First-principles data

| Crystal | Space group | Case | measured | Functional | Remark | Result |
|---|---|---|---|---|---|---|
| wurtzite GaP | P6$_3$mc, #186 | +0.8% uniaxial deformation along [11-20] | GaP (P63mc): band gap = 2.19 eV (nanostructure, film, 10 K, photoluminescence excitation) | DFT (PBE) | - | theoretical E$_g$ (direct) 1.190 eV |
| Na$_2$LiF$_3$ | P-3m1, #164 | +2% (0001) biaxial strain | - | GW (G₀W₀@PBE) | - | theoretical energy gap 10.6 eV |
| Au$_4$InBi | P-6m2, #187 | - | - | PET-OMat-S (machine-learned potential) | without LO-TO splitting | maximum zone-center phonon frequency (no LO-TO splitting) 118 cm-1 |
| FeS | P4/nmm, #129 | +1.6% (001) biaxial strain | unstrained FeS (P4/nmm): volume = 16.98 Å³/atom (diffraction) | DFT-LDA | - | average volume per atom 15 Å^3/atom |
| In$_4$Te$_2$SeS | Cm, #8 | -0.75% (100) biaxial strain | - | DFT (PBE) | - | theoretical energy gap 0.4 eV |
| Mg$_3$Cd$_3$S$_4$Se$_2$ | Cm, #8 | - | - | SevenNet-l3i5 (machine-learned potential) | - | average volume per atom 20 Å^3/atom |
| ordered Ga$_{0.75}$Al$_{0.25}$N | R-3m, #166 | keeping the Sc$_3$AlN$_4$ lattice | Ga0.75Al0.25N (alloy, P63mc): band gap = 3.95 eV (film, 106 nm, 300 K, spectroscopic ellipsometry) | r2SCAN+rVV10 | - | theoretical E$_g$ (direct) 1.189 eV |
| BiSb | R3m, #160 | - | - | DFT-LDA | - | average volume per atom 31 Å^3/atom |
| GaAlO$_3$ | R3, #146 | - | GaAlO3 (alloy, R-3c): band gap = 6.45 eV (film, XPS energy-loss onset) | DFT (PBE) | - | theoretical energy gap 3.7 eV |
| YScInN$_3$ | P3m1, #156 | under +2.4% shear between [11-20] and [0001] | - | DFT (PBE) | without LO-TO splitting | maximum zone-center phonon frequency (no LO-TO splitting) 574 cm-1 |
| CuCl$_2$ | Pnnm, #58 | -3% biaxial strain in (010), no Poisson relaxation | - | rev-vdW-DF2 | - | average nearest-neighbor distance ⟨d$_{NN}$⟩ 2.250 Å; minimum distance from Cu to its nearest neighbors 2.250 Å; longest Cu–neighbour distance in the first coordination sphere 2.250 Å |
| Sn2OF2 | C2/m | - | volume = 18.87 Å³/atom (diffraction) | rev-vdW-DF2 | - | average volume per atom 19 Å^3/atom |
| 4H-ZnSe | P6$_3$mc, #186 | - | ZnSe (F-43m): volume = 22.55 Å³/atom (diffraction) | DFT (PBEsol) | - | average volume per atom 22 Å^3/atom |
| cubic PbHfO$_3$ | - | - | - | r2SCAN meta-GGA | - | average electron effective mass 0.29 m_0 |
| TaVSe5 | I4mm | at 1.5 GPa | - | vdW-DF-cx | - | near-Fermi-level density of states (DOS, window half-width ≈ 0.2 eV) 0.628 states/eV per atom; DOS spin polarization near E$_F$ 3.85 %; max. atomic spin moment m$_s$ 0.124 μB |
| NbTi3O8 | Pmm2 | +1.2% biaxial strain in the (010) plane | - | MACE-MPA-0 (machine-learned potential) | - | E$_{strain}$ 2.328 meV/atom; average in-plane stress (σ$_{xx}$ + σ$_{yy}$)/2 (tensile > 0) 1.692 GPa |